Computed values

MgO, +1.5% uniaxial strain along [111] by PBE → calculated energy band gap 4.34 eV [experiment: unstrained MgO (Fm-3m): band gap 7.77 eV (reflectance)]
CrF$_{3}$ (space group R$\bar{3}$c), +3.6% biaxial strain in the (0001) plane by PBE → maximum local spin moment 2.833 μB [experiment: unstrained CrF3 (R-3c): ordered moment 3 μB (for Cr, 4.2 K)]
GdNi$_{5}$ (space group P6/mmm), -3% uniaxial strain along [11-20] by PBEsol → atomic volume 13.0 Å^3/atom [experiment: unstrained GdNi5 (P6/mmm): volume 13.76 Å³/atom (diffraction)]
tetrataenite (NiFe) by PBEsol (remark: without LO-TO splitting) → highest Γ-point phonon frequency 300 cm⁻¹
WTe$_{2}$, freestanding sheet by PET-OMAD-S (machine-learned potential) (remark: without LO-TO splitting) → highest Γ-point phonon frequency 244 cm⁻¹
Bi3AsSe3Te3 (space group R3m), on the lattice of Bi3SbSe3Te3 by PBE+D3(BJ) → average nearest-neighbor distance 2.955 Å, ⟨d$_{NN}$⟩ (As site, 6-fold coordination) 2.957 Å
WMoRu$_{5}$Ir (space group Amm2), +2.4% shear strain between [100] and [001] by r2SCAN → DOS within ~0.2 eV of E$_{F}$ 0.806 states/eV per atom, E(ε) − E(0) 4.823 meV atom⁻¹, shear stress 4.503 GPa
Hf$_{2}$TiWN$_{4}$ (space group P2/m) by PBE → heat of formation -1.29 eV atom⁻¹
orthorhombic GeS (space group Pnma) by r2SCAN+rVV10 → atomic volume 21.2 Å^3/atom [experiment: volume 20.48 Å³/atom (diffraction)]
KSr$_{2}$AsCl$_{2}$ (space group P$\bar{6}$m2) by HSE06 → calculated direct gap E$_{g}$,dir 1.087 eV
Bi2Te3, sheet by PBEsol → average nearest-neighbor distance 2.976 Å, thickness between the outermost atoms 6.553 Å, a 4.339 Å, cell parameter along the b axis 10.73 Å, mean distance between the Bi site and its first-shell neighbors 3.122 Å
Al$_{2}$TaNbO$_{8}$ (space group Cm), -1.5% uniaxial strain along [010] by PBEsol → calculated energy band gap 3.71 eV